1. Ba2SnTiO6 (P4mm): HSE06 theoretical VBM–CBM gap 3.7 eV
2. Sc3AlN4 (P4/mmm): r2SCAN theoretical VBM–CBM gap 0.5 eV
3. PtS₂ (P3̄m1, #164), biaxially strained by +1% in the (0001) plane: r2SCAN (remark: doubtful: so small a gap may close between the k-points) theoretical VBM–CBM gap 0.0 eV [measured: unstrained PtS2 (P-3m1): band gap = 0.95 eV]
4. HfTaNbC₃ (P3̄m1, #164), P3̄m1 chemical order, 33% hetero-pairs: vdW-DF-C09 theoretical VBM–CBM gap 0.0 eV
5. NiRu₃Si₈ (Pm3̄m, #221), lattice parameters set to Co₃NiSi₈ values: SCAN theoretical VBM–CBM gap 0.0 eV
6. face-centered cubic Tl, under +3% shear between [001] and [110]: PBE theoretical VBM–CBM gap 0.0 eV [measured: unstrained Tl (P63/mmc): band gap = 0 eV (a metal, no gap)]
7. YInSc8Ga2N12 (C2/m): HSE03 theoretical VBM–CBM gap 1.3 eV
8. InAl₃N₃As (P3m1, #156): PBEsol theoretical VBM–CBM gap 0.0 eV
9. GeGa₂Te₄ (R3̄m, #166), biaxially strained by +1.6% in the (0001) plane: rev-vdW-DF2 theoretical VBM–CBM gap 0.0 eV
10. zinc-blende ZnS (F-43m): HSE06@PBE theoretical VBM–CBM gap 3.1 eV [measured: band gap = 3.7 eV (sphalerite, 0 K)]
11. ordered WSe₁.₅Te₀.₅ (P3m1, #156), under an applied pressure of 8 GPa: PBE0@PBE theoretical VBM–CBM gap 1.5 eV
12. YNbO₄ (P4̄m2, #115), under an applied pressure of 20 GPa: PBEsol theoretical VBM–CBM gap 1.5 eV [measured: YNbO4 (C2/c) at ambient pressure: band gap = 4.1 eV]
13. TiOs₂ (P6₃/mmc, #194), lattice parameters set to ZrOs₂ values: r2SCAN theoretical VBM–CBM gap 0.0 eV
14. Sb4S3SeTe2, sheet: LDA theoretical VBM–CBM gap 0.6 eV
15. orthorhombic GeS (Pnma): HSE06@PBE theoretical VBM–CBM gap 1.6 eV [measured: band gap = 1.56 eV (orthorhombic layered alpha-GeS, 300 K, optical absorption)]
16. ScGaAl₂O₆ (Cm, #8): LDA theoretical VBM–CBM gap 3.6 eV
17. PdS₂ (Pa3̄, #205), lattice parameters set to PdSe₂ values: PW91 theoretical VBM–CBM gap 0.0 eV [measured: unstrained PdS2 (Pbca): band gap = 0.7 eV]
18. NbSnS₄ (P2/m, #10): HSE06 theoretical VBM–CBM gap 0.0 eV
19. GeSi₁₁ (P3m1, #156): HSE06 theoretical VBM–CBM gap 1.1 eV
20. VSbO₅ (Amm2, #38): GW (G0W0@PBE) theoretical VBM–CBM gap 1.6 eV
21. PtTe2, sheet: r2SCAN theoretical VBM–CBM gap 0.8 eV
22. B₃PAsSb (P3m1, #156): r2SCAN0 theoretical VBM–CBM gap 1.9 eV
23. NaSr₂SiI (P4mm, #99), -2% axial strain in the [001] direction: HSE06 theoretical VBM–CBM gap 0.3 eV
24. PbCd₃Se₄ (R3m, #160): r2SCAN theoretical VBM–CBM gap 1.3 eV
25. V6AlSb (Pm-3): WC theoretical VBM–CBM gap 0.0 eV
26. SiGe (P-6m2), at 2 GPa: HSE06 theoretical VBM–CBM gap 0.7 eV [measured: Si0.5Ge0.5 (alloy, amorphous): optical gap = 1.43 eV (film, hydrogenated a-Si,Ge:H, about 50 at.% Ge, magnetron sputtered, Tauc plot)]
27. GaVTe₄ (P2/m, #10), -0.5% axial strain in the [001] direction: PBE+D3(BJ) theoretical VBM–CBM gap 0.0 eV
28. ZrSi₂O₆ (C222, #21), biaxially strained by +1.2% in the (001) plane: PBE0@PBE theoretical VBM–CBM gap 7.5 eV
29. ordered Ga₀.₅In₁.₅O₃ (R3, #146): AM05 theoretical VBM–CBM gap 1.4 eV
30. BiSbTe₃, freestanding sheet: PBEsol theoretical VBM–CBM gap 0.8 eV
31. SnPtS₄ (P3̄m1, #164), biaxially strained by +0.75% in the (0001) plane: PBE0 theoretical VBM–CBM gap 1.9 eV
32. HfB₁₂ (Fm3̄m, #225): revPBE theoretical VBM–CBM gap 0.0 eV